Calculated properties

Calculations on Zr3Si5C8 in P-4 (+1.5% biaxial strain in the (100) plane) with LDA yield a computed E_g (direct) of 0.281 eV. Calculations on ZrSiC2 in P63mc, hexagonal with PBEsol yield a computed E_g (direct) of 0.841 eV. Calculations on tungsten(VI) sulfide in P4/ncc, tetragonal with revTPSS yield a computed E_g (direct) of 0.965 eV. With HSEsol, we obtain for scandium orthoniobate in P-4m2, tetragonal a computed E_g (direct) of 3.428 eV. Experiment gives ScNbO4 (monoclinic wolframite-type, P2/c) a band gap of 4.8 eV (powder, UV-vis diffuse reflectance). With LDA, we obtain for Ca4PSbO in I4mm, tetragonal a computed E_g (direct) of 1.182 eV. With HSE06+D3(BJ)-ATM, we obtain for Cd4S3Se in Pm a computed E_g (direct) of 1.833 eV. With HSEsol, we obtain for InSbSe3 in R3m, rhombohedral (-1.5% biaxial strain in the (0001) plane) a computed E_g (direct) of 0.909 eV. Experimentally, unstrained InSbSe3 (Pnma) has a band gap of 0.92 eV (optical measurement). With r2SCAN, we obtain for Sc3In2GaN6 in R3 a computed E_g (direct) of 2.012 eV. With PBE, we obtain for baddeleyite-type titanium(IV) oxide a computed E_g (direct) of 2.397 eV. In experiments on TiO2 (anatase, I41/amd), the smallest direct gap is 3.5 eV. With MS2, we obtain for ordered Si0.5Ge0.5 in R-3m, rhombohedral (+2% biaxial strain in the (0001) plane) a computed E_g (direct) of 0.672 eV. With PBE0, we obtain for In3Ga2P2As3 in R3m, rhombohedral (at 2 GPa) a computed E_g (direct) of 1.441 eV. Calculations on Si2COS in Cc, monoclinic (-0.8% uniaxial strain along [010]) with PBE0@PBE yield a computed E_g (direct) of 4.644 eV.